Computed values

Calculations on α-Si3N4 with PBE+D3 yield a theoretical lowest direct band-gap energy E_dir of 4.751 eV. In the lab, it shows an optical gap of 5.6 eV (powder, diffuse reflectance edge).